Computed values

| crystal | space group | case | experimental value | theory | result |
|---|---|---|---|---|---|
| MgAgAs-type LuNiSb | - | - | - | DFT (PBE) | computed min. direct gap 1.245 eV |
| tetragonal rutile SnO2 | - | ε_biax = +1% in the (001) plane | unstrained SnO2 (P42/mnm): volume 11.91 Å³/atom (diffraction) | DFT (PBE) | average volume per atom 13.1 Å³/atom |
| zincblende GaBi | - | uniaxial strain ε = -0.5% along [110] | - | PBEsol+SOC | electronic DOS in a window of about ±0.2 eV centered on the Fermi energy 0.122 states/eV per atom; strain energy 0.129 meV/atom; σ (uniaxial, tension positive) -0.260 GPa |
| Hg5S3Se2 | R3m, rhombohedral | - | - | Stillinger-Weber (force field) | lowest q = 0 optical phonon frequency ν_opt (minus sign if imaginary) 28.76 cm⁻¹ |
| RbKVF5 | C2/m, monoclinic | - | - | PBE+U | cell length a 13.56 angstrom; b 5.955 angstrom; lattice constant c 7.578 angstrom; interaxial angle β in the conventional cell 117.2 degrees |
| cubic RbCdCl3 | Pm-3m, cubic | with the lattice vectors of CsCdCl3 | - | GW (G₀W₀@LDA) | computed min. direct gap 4.296 eV |
| Ti7TaSiC3 | Cm, monoclinic | - | - | RPBE | electronic DOS in a window of about ±0.4 eV centered on the Fermi energy 0.703 states/eV per atom |
| SrCaCu2O4 | P4/mmm | - | - | PET-OMat-S (machine-learned potential) | average volume per atom 12.8 Å³/atom |